We ran r2SCAN+rVV10 on B2 IrAl in Pm-3m and found that its volume is 13.3 Å3/atom.

When a (100)-oriented ordered CdTe<sub>0.25</sub>S<sub>0.75</sub> surface in P-43m is calculated with r²SCAN, the surface formation energy is 0.48 J m⁻².

We ran r²SCAN on a (11-20)-oriented Cs<sub>2</sub>BaP<sub>2</sub>O<sub>6</sub> surface in R-3m and found that its surface formation energy is 0.58 J m⁻².

We ran r2SCAN+U on Na<sub>2</sub>Ni<sub>7</sub>O<sub>14</sub> in P-1 and found that its formation enthalpy is -0.98 eV/atom.

When La<sub>3</sub>Rh<sub>2</sub>B<sub>2</sub>N<sub>3</sub> in I4/mmm is calculated with r²SCAN, the volume is 15.0 Å3/atom.

Measurements on CsSbSe2 (P21/c) find a volume of 35.65 Å³/atom (diffraction). When CsSbSe2 in P21/c is calculated with r2SCAN+rVV10, the volume is 35.3 Å3/atom.

When magnesium hafnate in R-3 is calculated with HSE, the computed band gap E<sub>g</sub> is 6.75 eV.

We ran r²SCAN on a (100)-oriented Y<sub>5</sub>Ir<sub>3</sub> surface in P4/ncc and found that its surface formation energy is 1.30 J m⁻².